Calculated properties

formula	symmetry	case	functional	remark	result	experiment
rhombohedral Cd5S3SeTe	R3m, No. 160	(11-20) surface plane, 8.5 Å thick	PBE+D3(BJ)	-	ionisation energy 5.63 eV	-
rhombohedral BiGeSbTe4	R3m, No. 160	2D form, 1L	r²SCAN+rVV10	doubtful: it includes the strain energy of another functional's geometry	formation enthalpy -0.11 eV atom⁻¹	-
BaTe2O6	P21/m	-	r²SCAN	-	length of lattice vector a 5.597 Å; b-axis lattice constant 7.363 Å; length of lattice vector c 7.015 Å	-
TiBi2AlO6	R-3	(11-20) surface, 11.1 Å film	r²SCAN	-	ionisation energy 4.75 eV	-
orthorhombic GeLiO5Ta	Pnma, No. 62	-	PBE	-	V/N 12.6 Å3/atom	GeLiO5Ta (C2/c): volume 12.59 Å³/atom (diffraction)
TaCoSb	F-43m	neutral Co-on-Ta antisite, 24-atom cell	r²SCAN	-	N(E) within ~0.4 eV of E_F 0.681 states/eV per atom; spin polarisation of the electronic states near the Fermi level -10.20 %; total magnetic moment per cell 2.093 μB; largest atomic spin magnetic moment 1.719 μB	-
YScGeSiO7	P1	-	SevenNet-0 (machine-learned potential)	-	G_H 50.65 GPa; Young's modulus (Voigt–Reuss–Hill average) 134.4 GPa; highest Γ-point phonon frequency of the simulation cell 938.4 1/cm; alloy formation enthalpy from the Cm parent compounds Y2GeSiO7 and Sc2GeSiO7 -3.438 meV per atom; ν_VRH 0.327; longitudinal wave speed c_L in a polycrystal 6.995 km/s	-
rhombohedral GeLiNaO6Te	R3, No. 146	vanadium atom occupying a germanium lattice site, 1/4 substitution	PBEsol	-	total magnetic moment per cell 0.999 μB; largest atomic spin magnetic moment 0.841 μB	-
MgCu4Sn	F-43m	Pd substituting for Cu, 1 in 16	PBEsol	-	substitution energy E_sub -0.46 eV	-
tetragonal Ru-Co-Ni-Cu compound RuCoNiCu	I-4m2, No. 119	(100) surface plane, 3.6 Å thick	PBEsol	-	ionisation energy 4.85 eV	-
SnPbSe2	P4/mmm	-	PBEsol	-	V/N 27.5 Å3/atom	-
tetragonal strontium gold silicide (SrAuSi3)	I4mm, No. 107	-	PBE	-	calculated energy gap 0.00 eV	band gap 0 eV (a metal, no gap)
monoclinic GeN4SiSn	Cc, No. 9	-	LDA	doubtful: it includes the strain energy of another functional's geometry	formation enthalpy -0.47 eV atom⁻¹	-
monoclinic hafnia	-	(010) surface plane, 7.8 Å thick	PBE	doubtful: the cell's symmetry or starting geometry may have kept it from a lower structure	ionisation energy 3.79 eV	-
CrB-type strontium monosilicide	-	-	PBE+D3(BJ)	-	N(E) within ~0.2 eV of E_F 0.351 states/eV per atom	-
gallium arsenide (GaAs)	-	(110) surface plane, 8.1 Å thick	PBEsol	-	ionisation energy 4.97 eV	ionisation energy 5.5 eV (zinc blende, single crystal, (110) face, cleaved in UHV)
tetragonal indium gallium aluminum nitride (InGaAl2N4)	I-4, No. 82	(100) surface plane, 9.1 Å thick	PBE	-	EA 4.26 eV	-
CdGa2O4	R3m	-	MACE-MPA-0 (machine-learned potential)	-	formation enthalpy -1.72 eV atom⁻¹	CdGa2O4 (Fd-3m): formation enthalpy -1355 kJ/mol, or -2.0064 eV/atom (298 K)
monoclinic ordered W0.5Mo0.5S2	Cm, No. 8	2D form, 2L	LDA	-	cleavage energy E_cl 0.33 J/m²	-
monoclinic magnesium zinc oxide (Mg5Zn2O7)	C2/m, No. 12	neutral V_Mg defect (site 3 of 3), 42-atom cell, μ_i = μ_i(pure element)	SevenNet-0 (machine-learned potential)	-	formation energy 6.47 eV	-
niobium molybdenum selenide (NbMoSe4)	-	2D form	rSCAN	-	N(E) within ~0.4 eV of E_F 0.526 states/eV per atom	-
trigonal indium gallium aluminum nitride (InGa2Al3N6)	P3m1, No. 156	neutral V_Ga defect (site 2 of 2), 36-site supercell	PBEsol	doubtful: the moment doesn't fit the electron count, so bands are partly filled on this k-mesh	total magnetic moment per cell 2.63 μB; largest atomic spin magnetic moment 0.457 μB	-
zabuyelite (lithium carbonate)	-	-	PBE0@PBE	-	calculated direct gap E_g,dir 8.185 eV	optical gap 7.5 eV (roughly, between 7.1 and 7.6 eV by the onset's assumed shape, at 295 K, by reflection electron energy loss spectroscopy)
monoclinic indium gallium aluminum phosphide (InGaAlP3)	Cm, No. 8	(010) surface plane, 6.0 Å thick	PBE	-	surface energy σ 0.77 J/m²	-